DFT results

Au4LaSn (P6/mmm) by WC => density of states within about 0.2 eV of the Fermi level 0.491 states/eV per atom
Mn4Fe2GeSi (P-4m2), at 4 GPa by PBEsol (remark: doubtful) => density of states within about 0.2 eV of the Fermi level 0.384 states/eV per atom, spin polarisation near the Fermi level 62.76 %, largest spin moment on one atom 2.306 μB
STi3 (R-3c) by PBEsol => density of states within about 0.2 eV of the Fermi level 0.978 states/eV per atom, shear modulus (Hill average) 30.72 GPa, Young's modulus (Hill average) 85.29 GPa, elastic constant C11 195.0 GPa, elastic constant C12 98.49 GPa, elastic constant C13 99.21 GPa
NiPd2Sc3 (P4/mmm), uniaxial ε_[110] = -3%, ε_⊥ = 0 by optB88-vdW => density of states within about 0.2 eV of the Fermi level 0.638 states/eV per atom, uniaxial stress, positive in tension -5.601 GPa
Ag3Al5 (P2/m) by vdW-DF2 => density of states within about 0.2 eV of the Fermi level 0.347 states/eV per atom
IrPtW2 (Cmmm) by optB88-vdW => density of states within about 0.2 eV of the Fermi level 0.645 states/eV per atom
CuAuIn (Imma) by HSE06 => density of states within about 0.2 eV of the Fermi level 0.246 states/eV per atom
CoMoN2 (P6_3/mmc), same cell size and shape as CdMoN2 by optPBE-vdW => density of states within about 0.2 eV of the Fermi level 0.675 states/eV per atom, spin polarisation near the Fermi level -77.38 %, largest spin moment on one atom 2.349 μB
Co3NiRu2Ta2 (C2/m) by r2SCAN+SOC => density of states within about 0.2 eV of the Fermi level 0.853 states/eV per atom
Cu4Ti3 (I4/mmm), uniaxial ε_[001] = +1%, ε_⊥ = 0 by r2SCAN => density of states within about 0.2 eV of the Fermi level 0.404 states/eV per atom, spin polarisation near the Fermi level -4.92 %, largest spin moment on one atom 0.402 μB, energy relative to the unstrained cell 0.963 meV/atom, uniaxial stress, positive in tension 2.128 GPa; vs experiment: unstrained Cu4Ti3 (I4/mmm): ordered moment 0.17 μB (single crystal, for Ti, 5 K, single-crystal neutron diffraction)
MoPd4 (I4/m) by SCAN => density of states within about 0.2 eV of the Fermi level 0.787 states/eV per atom
LaMgY (Cmcm) by HSE06 => density of states within about 0.2 eV of the Fermi level 0.843 states/eV per atom
MoNi2Al3 (P4/mmm) by OFR2 => density of states within about 0.2 eV of the Fermi level 0.431 states/eV per atom
AsCu3Se2Te2 (C2), under uniaxial strain of +1% in the [001] direction by TASK => density of states within about 0.2 eV of the Fermi level 0.251 states/eV per atom
Cu3Sn4 (C2/m) by LDA => density of states within about 0.2 eV of the Fermi level 0.353 states/eV per atom
NiTa2 (Fmmm) by r2SCAN => density of states within about 0.2 eV of the Fermi level 0.858 states/eV per atom, mean Fermi velocity 4.149 10⁵ m/s
Al2Co2Ti (I4/mmm) by r2SCAN => density of states within about 0.2 eV of the Fermi level 0.693 states/eV per atom, spin polarisation near the Fermi level -46.28 %, largest spin moment on one atom 1.707 μB
La3Al2 (Immm), on the lattice of La3In2 by SG4 => density of states within about 0.2 eV of the Fermi level 0.897 states/eV per atom
Cr2La2O3Se2 (I4/mmm) by WC (remark: not the ground state) => density of states within about 0.2 eV of the Fermi level 0.352 states/eV per atom, spin polarisation near the Fermi level 83.21 %, largest spin moment on one atom 3.748 μB
B2FePt3 (Fmm2), same cell size and shape as FeNi3B2 by r2SCAN-L => density of states within about 0.2 eV of the Fermi level 0.526 states/eV per atom, spin polarisation near the Fermi level -14.52 %, largest spin moment on one atom 1.347 μB
CdCu2MgO4 (R3m) by WC (remark: doubtful: the run may have ended in a false, metastable or unconverged electronic or spin state) => density of states within about 0.2 eV of the Fermi level 0.736 states/eV per atom, largest spin moment on one atom 0.001 μB
CoSiTa4 (I422), under uniaxial strain of -1.6% in the [110] direction by SG4 => density of states within about 0.2 eV of the Fermi level 0.873 states/eV per atom, energy relative to the unstrained cell 3.935 meV/atom, uniaxial stress, positive in tension -5.162 GPa
AlTi2 (P6_3/mmc) by vdW-DF3-opt2 => density of states within about 0.2 eV of the Fermi level 1.141 states/eV per atom
AgNi2Ga (P4/mmm) by PBEsol => density of states within about 0.2 eV of the Fermi level 0.334 states/eV per atom, shear modulus (Hill average) 71.34 GPa, Young's modulus (Hill average) 188.1 GPa, elastic constant C11 249.4 GPa, elastic constant C12 113.6 GPa, elastic constant C13 152.3 GPa
CuGe2La2Pt (P-6m2) by r2SCAN => density of states within about 0.2 eV of the Fermi level 0.539 states/eV per atom, Drude plasma energy (mean over directions) 3.034 eV, Drude plasma energy (in the basal plane) 3.668 eV, Drude plasma energy (along c) 0.835 eV, resistivity times mean free path, ρλ (mean over directions) 26.65 10⁻¹⁶ Ω m², resistivity times mean free path, ρλ (in the basal plane) 18.69 10⁻¹⁶ Ω m²
GePb2Sn (Pmm2), under 4.5 GPa by HSEsol => density of states within about 0.2 eV of the Fermi level 0.126 states/eV per atom
Al3CuRu2 (Cmmm), under 7.5 GPa by HSE06 => density of states within about 0.2 eV of the Fermi level 0.189 states/eV per atom
CSZr2 MAX phase (P6_3/mmc), -1.5% equibiaxial strain in (10-10) by revTPSS => density of states within about 0.2 eV of the Fermi level 0.204 states/eV per atom
Ag2CoCuN2Pb4 (I4/mmm) by r2SCAN => density of states within about 0.2 eV of the Fermi level 0.431 states/eV per atom
AgAu (Pmma) by r2SCAN => density of states within about 0.2 eV of the Fermi level 0.237 states/eV per atom, mean Fermi velocity 12.75 10⁵ m/s, shear modulus (Hill average) 30.40 GPa, Young's modulus (Hill average) 84.43 GPa, Poisson's ratio (Hill average) 0.389, longitudinal speed of sound in a polycrystal 3.394 km/s
Cu4Ni (I4/m), (001) biaxial strain, ε_∥ = +2.4%, ε_⊥ = 0 by r2SCAN+rVV10 => density of states within about 0.2 eV of the Fermi level 0.425 states/eV per atom, energy relative to the unstrained cell 14.37 meV/atom, mean in-plane stress, positive in tension 8.169 GPa
Ta2Nb2AsN3 (Pmm2), -1.6% biaxial strain in the (001) plane by PBEsol => density of states within about 0.2 eV of the Fermi level 0.229 states/eV per atom, energy relative to the unstrained cell 11.76 meV/atom, mean in-plane stress, positive in tension -9.513 GPa